compound	symmetry	functional	result	experimental value
YAgSe2	P-3m1	HSEsol	formation energy from the elements -1.41 eV per atom	-
CoC2N2H8(C2O4)	C2/m	r2SCAN+rVV10	formation energy from the elements -0.61 eV per atom	-
Cs2HfO3	Cmcm	HSE06	computed E_gap 5.38 eV	-
calcite-type ytterbium borate	-	r²SCAN	cell volume per atom 11.4 Å3/atom	YbBO3 (P63/mcm): volume 10.53 Å³/atom (diffraction)
YCoB4	Imma	r²SCAN	cell volume per atom 9.5 Å3/atom	-
diamminenickel(II) iodide	C2	r2SCAN+rVV10	maximum local moment m_max 1.49 μB; Js 0.00 T; E(lowest non-FM order) − E(FM) -2 meV per magnetic atom	-
RbNi(SeH)Se	P21/m	r²SCAN	cell volume per atom 25.0 Å3/atom	-
YbCrTeO6	P2_12_12	a test of r2SCAN+U's magnetic order (no splitting calculated)	HSE06 mean altermagnetic band splitting 0.000 eV	-